Computed values

- Cr4FeAl5 [P4/mmm]: MACE-MPA-0 (machine-learned potential) c44 107.5 GPa, polycrystalline Poisson's ratio ν (Hill average) 0.267, polycrystalline longitudinal elastic wave velocity v_l 6.254 km s⁻¹, polycrystalline shear wave velocity 3.528 km s⁻¹, Debye temperature from elastic constants 489.1 K
- Cu₇Cr [Fm-3m, no. 225]: PBEsol c44 84.72 GPa, maximum local spin moment 3.253 μ_B, polycrystalline Poisson's ratio ν (Hill average) 0.352, polycrystalline longitudinal elastic wave velocity v_l 5.082 km s⁻¹, polycrystalline shear wave velocity 2.430 km s⁻¹, Debye temperature from elastic constants 358.2 K
- InCu₂Gd₂ [P4/mbm, no. 127]: MACE-MPA-0 (machine-learned potential) c44 40.97 GPa, polycrystalline Poisson's ratio ν (Hill average) 0.328, polycrystalline longitudinal elastic wave velocity v_l 3.528 km s⁻¹, polycrystalline shear wave velocity 1.786 km s⁻¹, Debye temperature from elastic constants 212.5 K
- Pb₂As₂S₃Po₂ [P-3m1, no. 164]: LDA c44 24.59 GPa, polycrystalline Poisson's ratio ν (Hill average) 0.275
- Ga₂HgHf [P4/mmm, no. 123]: MACE-MPA-0 (machine-learned potential) c44 44.64 GPa, polycrystalline Poisson's ratio ν (Hill average) 0.325, polycrystalline longitudinal elastic wave velocity v_l 3.595 km s⁻¹, polycrystalline shear wave velocity 1.830 km s⁻¹, Debye temperature from elastic constants 231.0 K
- NiSc₂In [P4/mmm, no. 123]: MACE-MPA-0 (machine-learned potential) c44 49.43 GPa, polycrystalline Poisson's ratio ν (Hill average) 0.286, polycrystalline longitudinal elastic wave velocity v_l 4.830 km s⁻¹, polycrystalline shear wave velocity 2.643 km s⁻¹, Debye temperature from elastic constants 327.7 K
- SnCd₂S₃ [P-3m1, no. 164]: MACE-MPA-0 (machine-learned potential) c44 30.01 GPa, polycrystalline Poisson's ratio ν (Hill average) 0.336, polycrystalline longitudinal elastic wave velocity v_l 4.279 km s⁻¹, polycrystalline shear wave velocity 2.126 km s⁻¹, Debye temperature from elastic constants 252.7 K
- PbAlTa₄ [I422, no. 97]: PET-OMAD-S (machine-learned potential) c44 59.78 GPa, polycrystalline Poisson's ratio ν (Hill average) 0.323, polycrystalline longitudinal elastic wave velocity v_l 4.211 km s⁻¹, polycrystalline shear wave velocity 2.154 km s⁻¹, Debye temperature from elastic constants 271.7 K
- Al₃PdAg₂ [P3m1, no. 156]: MACE-MPA-0 (machine-learned potential) c44 22.43 GPa, polycrystalline Poisson's ratio ν (Hill average) 0.353, polycrystalline longitudinal elastic wave velocity v_l 4.072 km s⁻¹, polycrystalline shear wave velocity 1.939 km s⁻¹, Debye temperature from elastic constants 255.3 K
- Al₆FeGe₂ [P-62m, no. 189]: MACE-MPA-0 (machine-learned potential) c44 25.70 GPa, polycrystalline Poisson's ratio ν (Hill average) 0.373, polycrystalline longitudinal elastic wave velocity v_l 5.237 km s⁻¹, polycrystalline shear wave velocity 2.358 km s⁻¹, Debye temperature from elastic constants 315.0 K
- FeCo₂Si [Fm-3m, no. 225]: r2SCAN c44 159.0 GPa, maximum local spin moment 3.131 μ_B, polycrystalline Poisson's ratio ν (Hill average) 0.268, polycrystalline longitudinal elastic wave velocity v_l 7.159 km s⁻¹, polycrystalline shear wave velocity 4.028 km s⁻¹, Debye temperature from elastic constants 600.3 K; vs experimental value: ordered moment = 2.6 μB (L2_1 full Heusler, for Fe, 300 K, XMCD at L2)
- RuPtNi3Al5 [P4mm]: PET-OMat-S (machine-learned potential) c44 103.4 GPa, polycrystalline Poisson's ratio ν (Hill average) 0.314, polycrystalline longitudinal elastic wave velocity v_l 5.820 km s⁻¹, polycrystalline shear wave velocity 3.033 km s⁻¹, Debye temperature from elastic constants 430.9 K
- RuAgKCl₆ [P312, no. 149]: MACE-MPA-0 (machine-learned potential) c44 4.27 GPa, polycrystalline Poisson's ratio ν (Hill average) 0.354, polycrystalline longitudinal elastic wave velocity v_l 2.430 km s⁻¹, polycrystalline shear wave velocity 1.156 km s⁻¹, Debye temperature from elastic constants 124.5 K
- Al₄SbSe₃ [I4/mmm, no. 139]: MACE-MPA-0 (machine-learned potential) c44 24.35 GPa, polycrystalline Poisson's ratio ν (Hill average) 0.266, polycrystalline longitudinal elastic wave velocity v_l 4.779 km s⁻¹, polycrystalline shear wave velocity 2.699 km s⁻¹, Debye temperature from elastic constants 323.9 K
- Y4SeS2 [R-3m]: MACE-MPA-0 (machine-learned potential) c44 41.59 GPa, polycrystalline Poisson's ratio ν (Hill average) 0.267, polycrystalline longitudinal elastic wave velocity v_l 4.950 km s⁻¹, polycrystalline shear wave velocity 2.791 km s⁻¹, Debye temperature from elastic constants 319.1 K
- HgLaSbS [R-3m, no. 166]: MACE-MPA-0 (machine-learned potential) c44 8.28 GPa, polycrystalline Poisson's ratio ν (Hill average) 0.391, polycrystalline longitudinal elastic wave velocity v_l 3.086 km s⁻¹, polycrystalline shear wave velocity 1.308 km s⁻¹, Debye temperature from elastic constants 143.4 K
- AgIr₈ [I4/mmm, no. 139]: SevenNet-l3i5 (machine-learned potential) c44 127.1 GPa, polycrystalline Poisson's ratio ν (Hill average) 0.357, polycrystalline longitudinal elastic wave velocity v_l 4.512 km s⁻¹, polycrystalline shear wave velocity 2.125 km s⁻¹, Debye temperature from elastic constants 290.4 K
- CaBa₂S₃ [P-3m1, no. 164]: SevenNet-0 (machine-learned potential) c44 29.61 GPa, polycrystalline Poisson's ratio ν (Hill average) 0.283, polycrystalline longitudinal elastic wave velocity v_l 4.431 km s⁻¹, polycrystalline shear wave velocity 2.437 km s⁻¹, Debye temperature from elastic constants 260.7 K
- Ni₆CoSb [P4/mmm, no. 123]: PET-OMat-S (machine-learned potential) c44 87.09 GPa, polycrystalline Poisson's ratio ν (Hill average) 0.330, polycrystalline longitudinal elastic wave velocity v_l 5.371 km s⁻¹, polycrystalline shear wave velocity 2.707 km s⁻¹, Debye temperature from elastic constants 396.0 K
- Cd₆PtSr [P4/mmm, no. 123]: MACE-MPA-0 (machine-learned potential) c44 11.64 GPa, polycrystalline Poisson's ratio ν (Hill average) 0.370, polycrystalline longitudinal elastic wave velocity v_l 2.595 km s⁻¹, polycrystalline shear wave velocity 1.178 km s⁻¹, Debye temperature from elastic constants 133.4 K
- GaInCo₂Ir₂Hf₂ [P-4m2, no. 115]: PET-OMat-S (machine-learned potential) c44 66.22 GPa, polycrystalline Poisson's ratio ν (Hill average) 0.330, polycrystalline longitudinal elastic wave velocity v_l 4.262 km s⁻¹, polycrystalline shear wave velocity 2.149 km s⁻¹, Debye temperature from elastic constants 284.5 K
- Al₃In₄As₆Sb [R3m, no. 160]: PET-OMAD-S (machine-learned potential) c44 23.18 GPa, polycrystalline Poisson's ratio ν (Hill average) 0.295, empirical-model Hv 4.029 GPa, polycrystalline longitudinal elastic wave velocity v_l 4.317 km s⁻¹, polycrystalline shear wave velocity 2.327 km s⁻¹, Debye temperature from elastic constants 258.6 K
- Ru₂SrO₆ [P-31m, no. 162]: r2SCAN c44 39.66 GPa, polycrystalline Poisson's ratio ν (Hill average) 0.332, polycrystalline longitudinal elastic wave velocity v_l 5.478 km s⁻¹, polycrystalline shear wave velocity 2.750 km s⁻¹, Debye temperature from elastic constants 384.3 K
- PbBi2HfO6 [R3]: MACE-MPA-0+D3(BJ) (machine-learned potential) c44 27.92 GPa, polycrystalline Poisson's ratio ν (Hill average) 0.406, polycrystalline longitudinal elastic wave velocity v_l 3.290 km s⁻¹, polycrystalline shear wave velocity 1.312 km s⁻¹, Debye temperature from elastic constants 176.6 K
- Cu7Fe [Fm-3m]: PBEsol (remark: not the ground state) c44 87.55 GPa, maximum local spin moment 2.449 μ_B, polycrystalline Poisson's ratio ν (Hill average) 0.339, polycrystalline longitudinal elastic wave velocity v_l 5.143 km s⁻¹, polycrystalline shear wave velocity 2.540 km s⁻¹, Debye temperature from elastic constants 377.2 K
- NiAl [R-3m]: PET-OMat-S (machine-learned potential) c44 56.67 GPa, polycrystalline Poisson's ratio ν (Hill average) 0.328, polycrystalline longitudinal elastic wave velocity v_l 6.029 km s⁻¹, polycrystalline shear wave velocity 3.052 km s⁻¹, Debye temperature from elastic constants 438.3 K; vs experimental value: NiAl (Pm-3m): Poisson's ratio = 0.313 (polycrystal, 295 K)
- NaGaGeSe4 [I-4]: MACE-MPA-0 (machine-learned potential) c44 17.48 GPa, polycrystalline Poisson's ratio ν (Hill average) 0.268, polycrystalline longitudinal elastic wave velocity v_l 2.990 km s⁻¹, polycrystalline shear wave velocity 1.684 km s⁻¹, Debye temperature from elastic constants 184.6 K
- CaIn2BaCl6 [R3]: PET-OMAD-S (machine-learned potential) c44 8.58 GPa, polycrystalline Poisson's ratio ν (Hill average) 0.378, polycrystalline longitudinal elastic wave velocity v_l 2.853 km s⁻¹, polycrystalline shear wave velocity 1.264 km s⁻¹, Debye temperature from elastic constants 132.8 K
- CoFe₃Si₄ [R3, no. 146]: PET-OMat-S (machine-learned potential) c44 120.0 GPa, polycrystalline Poisson's ratio ν (Hill average) 0.250, polycrystalline longitudinal elastic wave velocity v_l 7.718 km s⁻¹, polycrystalline shear wave velocity 4.456 km s⁻¹, Debye temperature from elastic constants 662.7 K
- Mo2ZnC [R-3m]: SevenNet-0 (machine-learned potential) c44 47.06 GPa, polycrystalline Poisson's ratio ν (Hill average) 0.348, polycrystalline longitudinal elastic wave velocity v_l 5.575 km s⁻¹, polycrystalline shear wave velocity 2.690 km s⁻¹, Debye temperature from elastic constants 378.2 K
- ordered Cd₀.₇₅Zn₀.₂₅Te [R3m, no. 160]: SevenNet-l3i5 (machine-learned potential) c44 11.52 GPa, polycrystalline Poisson's ratio ν (Hill average) 0.338, polycrystalline longitudinal elastic wave velocity v_l 3.142 km s⁻¹, polycrystalline shear wave velocity 1.556 km s⁻¹, Debye temperature from elastic constants 159.5 K
- Fe2WCSn [P4/mmm], on the lattice of Fe2CrCSn: PET-OMat-S (machine-learned potential) c44 91.26 GPa, polycrystalline Poisson's ratio ν (Hill average) 0.307, polycrystalline longitudinal elastic wave velocity v_l 6.056 km s⁻¹, polycrystalline shear wave velocity 3.194 km s⁻¹, Debye temperature from elastic constants 467.3 K